Simulation summary

PET-OMat-S (machine-learned potential) run on TiNb2 [P63/mmc] finished: formation enthalpy = 0.15 eV/atom
DFT-r2SCAN run on A15 Mo3Ge [Pm-3n, cubic] finished: formation enthalpy = -0.16 eV/atom; vs lab value: formation enthalpy = -21 kJ/mol
rSCAN run on GaRbTe2 [I4/mcm, tetragonal] finished: formation enthalpy = -0.84 eV/atom
rSCAN run on AlGa2P2As [Imm2, orthorhombic] (remark: doubtful: it includes the strain energy of another functional's geometry) finished: formation enthalpy = -0.57 eV/atom
WC run on Ga2MgSe4 [I-42m, tetragonal] finished: formation enthalpy = -0.75 eV/atom
rev-vdW-DF2 run on Ru3TiTa [Cmcm, orthorhombic] (remark: doubtful: it includes the strain energy of another functional's geometry) finished: formation enthalpy = -0.38 eV/atom
DFT (LDA) run on TiIrSi [P-62m] (remark: doubtful: it includes the strain energy of another functional's geometry) finished: formation enthalpy = -0.98 eV/atom
DFT-PBEsol run on Pt3BiIn6 [Cm, monoclinic] finished: formation enthalpy = -0.26 eV/atom
SevenNet-0 (machine-learned potential) run on TlRb2NaCl6 [R-3, rhombohedral] finished: formation enthalpy = -1.53 eV/atom
OFR2 run on Cu2P [Fm-3m] finished: formation enthalpy = -0.09 eV/atom
vdW-DF3-opt2 run on Zn6SeTe5 [R3, rhombohedral] finished: formation enthalpy = -0.47 eV/atom
TPSS run on Hf2TaVC4 [Cmmm] (remark: doubtful: it includes the strain energy of another functional's geometry) finished: formation enthalpy = -0.80 eV/atom
RPA@r²SCAN run on chalcopyrite SnZnN2 finished: formation enthalpy = -0.08 eV/atom
DFT-PBEsol run on ordered Hf0.75Zr0.25O2 [P-43m, cubic] finished: formation enthalpy = -3.50 eV/atom
PET-OMAD-S (machine-learned potential) run on Sr2ZnHg3Al4 [Amm2] finished: formation enthalpy = -0.36 eV/atom
SevenNet-l3i5 (machine-learned potential) run on PbZnF6 [R-3, rhombohedral] finished: formation enthalpy = -2.12 eV/atom
optB88-vdW run on GaHg2CuTe4 [I-42m, tetragonal] (remark: doubtful: it includes the strain energy of another functional's geometry) finished: formation enthalpy = -0.15 eV/atom
DFT-HSE06 run on LaPt4Ag [F-43m] (remark: doubtful: it includes the strain energy of another functional's geometry) finished: formation enthalpy = -0.85 eV/atom
MACE-MPA-0 (machine-learned potential) run on ordered SrSi0.5Ge0.5O3 [Fm-3m, cubic] finished: formation enthalpy = -2.61 eV/atom
PET-OMat-S (machine-learned potential) run on ordered FeAl0.75Ga0.25Ge [I4mm, tetragonal] finished: formation enthalpy = -0.21 eV/atom
DFT-r2SCAN run on PtAuScMg [P4mm, tetragonal] finished: formation enthalpy = -0.95 eV/atom
GAM run on L12 TiNi3 [Pm-3m] finished: formation enthalpy = -0.37 eV/atom; vs lab value: TiNi3 (P63/mmc): formation enthalpy = -169 kJ/mol (by direct synthesis calorimetry)
DFT-PBEsol run on ZrTi3B2S2 [P3m1] finished: formation enthalpy = -1.19 eV/atom
DFT-HSE06 run on BAl3P3As [Pm, monoclinic] finished: formation enthalpy = -0.43 eV/atom
PBEsol+D3 run on MgLiCsO2 [C2/m, monoclinic] (remark: doubtful: it includes the strain energy of another functional's geometry) finished: formation enthalpy = -2.13 eV/atom
DFT-HSE06 run on AlTi4GeN2 [P-6m2, hexagonal] (remark: doubtful: it includes the strain energy of another functional's geometry) finished: formation enthalpy = -1.27 eV/atom
DFT-HSE06 run on AlCdIr2 [P4/mmm, tetragonal] finished: formation enthalpy = -0.54 eV/atom
PBEsol+D3(BJ)-ATM run on RbCsTe [P4/nmm, tetragonal] finished: formation enthalpy = -1.02 eV/atom
DFT (LDA) run on HfTlS2Cl [P21/m, monoclinic] (remark: doubtful: it includes the strain energy of another functional's geometry) finished: formation enthalpy = -1.41 eV/atom
DFT-HSE06 run on ZnNiLu2 [Fm-3m, cubic] (remark: doubtful: it includes the strain energy of another functional's geometry) finished: formation enthalpy = -0.36 eV/atom
r²SCAN+rVV10 run on Pb3CdSe3Te [R3m] finished: formation enthalpy = -0.61 eV/atom
DFT (LDA) run on TiAgSn [F-43m] (remark: not the ground state; doubtful: it includes the strain energy of another functional's geometry) finished: formation enthalpy = 0.07 eV/atom